First-principles data

Compound; Symmetry; System; Method; Result; experiment
Ni3O4Sr; #65; on the lattice of SrCu3O4; PBEsol+U; magnetic moment 0.2 μB per atom; -
copper indium selenide; #166; -; mBEEF; volume 20 Å³ per atom; CuInSe2 (I-42d): volume = 24.30 Å³/atom (293 K, diffraction)
Ti2U; #227; -; DFT (r2SCAN); "density of states within about 0.2 eV of the Fermi level 1.878 states/eV per atom; shear modulus (Hill average) 31.09 GPa; Young's modulus (Hill average) 84.73 GPa; elastic constant C11 176.9 GPa; elastic constant C12 65.74 GPa; elastic constant C44 20.63 GPa"; -
discandium trisulfide; #70; +1.2% biaxial strain in the (001) plane; hybrid DFT (HSE06); theoretical band gap 2.0 eV; unstrained Sc2S3 (Fddd): band gap = 2.53 eV (powder, diffuse reflection spectroscopy)